Computed values

Compound, Space group, Case, Method, Remark, Mean atomic volume [Å³ per atom], experiment
Rb₂SiH₆, "Fm3̄m, #225", -1% (111) biaxial strain, DFT-r2SCAN, -, 14.6, -
PbAg₂GeS₃Se, "P2₁, #4", -, DFT-r2SCAN, -, 23.8, -
Ni₄ZnGaN₂, "P6̄m2, #187", -, PET-OMat-S (machine-learned potential), -, 10.7, -
YCrGa₅, "P4/mmm, #123", ferromagnetic (100) sheets with alternating magnetization, DFT-PBEsol, -, 17.6, -
YWAs3, P21/m, -0.5% biaxial strain in the (001) plane, DFT-PBEsol, -, 29.2, -
CuCrO4, Cmcm, +0.8% uniaxial strain along [100], PET-OMat-S (machine-learned potential), -, 12.2, -
ScMn₂P₂, "I4/mmm, #139", -, SevenNet-l3i5 (machine-learned potential), doubtful: it relaxed to a cell whose proportions differ from the given one's by over 8%, 13.7, -
Cu₂CdTiSe₄, "Amm2, #38", -, PET-MAD-S 1.6 (machine-learned potential), -, 23.4, -
Na2MgSnCl6, R3, -, WC, -, 25.0, -
NaBaHfNbO6, F-43m, -, SevenNet-0 (machine-learned potential), -, 13.9, -
Zr₁₂In₂SnBi, "Fm3̄, #202", -, DFT-r2SCAN, -, 22.7, -
Ba₂Al₂O₅, "P4/mmm, #123", at 20 GPa, DFT-PBEsol, -, 11.9, -
ErTi₃N₄, "P6₃/mmc, #194", -, MACE-MPA-0 (machine-learned potential), -, 10.5, -
HfZrZnCuSn4, Pmm2, -, MACE-MPA-0 (machine-learned potential), -, 20.6, -
RuCu₃Al₅, "I4̄m2, #119", under uniaxial strain of +2.4% in the [100] direction, DFT-PBEsol, -, 15.5, -
anatase TiO₂, -, +1% (001) biaxial strain, GFN1-xTB (tight binding), -, 10.2, "unstrained TiO2 (I41/amd): volume = 11.37 Å³/atom (298 K, diffraction)"